With optB88-vdW, we obtain for neutral V_Pt (next to 6 Se) in Nb₂Pt₃S₈Se₂ (P3̄m1) (supercell size: 45 atoms) (remark: doubtful: the cells may differ in a second way, such as a distortion that only some of them made, so their differences needn't come from the stated change) a density of states within about 0.4 eV of the Fermi energy of 0.378 states/eV per atom.
Calculations on YZr3Al8 (P3m1) with WC yield a density of states within about 0.4 eV of the Fermi energy of 0.426 states/eV per atom.
Calculations on Ge_Al (site 1 of 4) in Mg₃LaAl₈ (P3m1) (dopant: Ge, 4.17%) with HSE06 yield a density of states within about 0.4 eV of the Fermi energy of 0.345 states/eV per atom.
Calculations on Ag_Mg (next to 1 Bi, 1 In and 10 Mg) in Mg₁₄InBi (P6̄m2) (1-in-42 replacement) with r²SCAN (remark: doubtful) yield a density of states within about 0.4 eV of the Fermi energy of 0.373 states/eV per atom.
Calculations on neutral Fe_Ni (next to 8 Fe and 4 Ni) in Fe₅Ni₃ (Cmmm) (supercell size: 32 atoms) with GGA-PBEsol yield a density of states within about 0.4 eV of the Fermi energy of 1.251 states/eV per atom, a spin polarization around the Fermi energy of -9.04 %, a net spin magnetic moment per cell of 56.01 Bohr magnetons and a largest single-site spin moment (m_max) of 2.422 Bohr magnetons.
With r²SCAN, we obtain for Ca2Pd3RhGe2P2 (C2) a density of states within about 0.4 eV of the Fermi energy of 0.506 states/eV per atom and a ΔH_mix relative to CaRh₂GeP (I4mm) and CaPd₂GeP (I4mm) of 22.25 meV per atom.
With r²SCAN, we obtain for neutral V_N (site 4 of 4) in Zr₈CN₇ (P4/mmm) (supercell size: 32 atoms) a density of states within about 0.4 eV of the Fermi energy of 0.314 states/eV per atom.
With optB88-vdW, we obtain for W3S2 (I4/mmm) a density of states within about 0.4 eV of the Fermi energy of 0.732 states/eV per atom.
Calculations on MnPdPt₃Zn₃ (Pmmm) with GGA-PBEsol yield a density of states within about 0.4 eV of the Fermi energy of 0.286 states/eV per atom, a spin polarization around the Fermi energy of -4.84 %, a modulus of rigidity (Hill average) of 74.15 GPa, a VRH Young's modulus of 197.0 GPa, a frequency of the highest optical mode at Γ in the computed cell of 229.8 cm-1 and a largest single-site spin moment (m_max) of 3.828 Bohr magnetons.
Calculations on Sr₂Pt₃Zn₄In (C222) with r²SCAN yield a density of states within about 0.4 eV of the Fermi energy of 0.380 states/eV per atom.
Calculations on Pt₅P₂ (C2/c) with HSE06 yield a density of states within about 0.4 eV of the Fermi energy of 0.310 states/eV per atom.
Calculations on Ba₆AgN (R3̄) with HISS yield a density of states within about 0.4 eV of the Fermi energy of 0.868 states/eV per atom.
With GGA-PBEsol, we obtain for AgSnGeSe4 (C2) a density of states within about 0.4 eV of the Fermi energy of 0.364 states/eV per atom.
Calculations on Y8GaGe3Te4 (R-3m) with WC yield a density of states within about 0.4 eV of the Fermi energy of 0.448 states/eV per atom.
Calculations on Bi_Co in TiCoSi (P6̄2m) (1-in-9 replacement) with r²SCAN yield a density of states within about 0.4 eV of the Fermi energy of 0.630 states/eV per atom.
Calculations on Cl_C in MgHf₂C (R3m) (1-in-7 replacement) with r²SCAN yield a density of states within about 0.4 eV of the Fermi energy of 0.538 states/eV per atom.
With HISS, we obtain for V₃Ru₅ (Pbam) a density of states within about 0.4 eV of the Fermi energy of 0.274 states/eV per atom.
Calculations on a neutral Cu vacancy (site 4 of 5) in SrZrCu10 (Pmmm) (24-atom cell) with HSE06 yield a density of states within about 0.4 eV of the Fermi energy of 0.412 states/eV per atom.
With r²SCAN, we obtain for Fe2B (I4/mcm) a density of states within about 0.4 eV of the Fermi energy of 0.481 states/eV per atom, a spin polarization around the Fermi energy of -32.91 % and a largest single-site spin moment (m_max) of 2.375 Bohr magnetons. Experimentally, Fe2B (I4/mcm) has an ordered moment of 1.9 μB (tetragonal CuAl2-type, for Fe).
With HSE06, we obtain for I_Se in MgCu₂SnSe₄ (P4̄2m) (dopant: I, 12.5%) a density of states within about 0.4 eV of the Fermi energy of 0.160 states/eV per atom.
Calculations on neutral V_In in Zr₆MnIn₂ (P6̄2m) (supercell size: 27 atoms) with MS-B86bl yield a density of states within about 0.4 eV of the Fermi energy of 1.174 states/eV per atom.
With LDA, we obtain for Ta_Sc (13-fold site) in Sc₅P₄O (I4) (dopant: Ta, 5%) a density of states within about 0.4 eV of the Fermi energy of 0.288 states/eV per atom.
With HISS, we obtain for Ba₂PtCuSb₂ (P6̄m2) (remark: doubtful) a density of states within about 0.4 eV of the Fermi energy of 0.250 states/eV per atom.
With HISS, we obtain for Cu₂In₃Ga (P4̄m2) a density of states within about 0.4 eV of the Fermi energy of 0.256 states/eV per atom.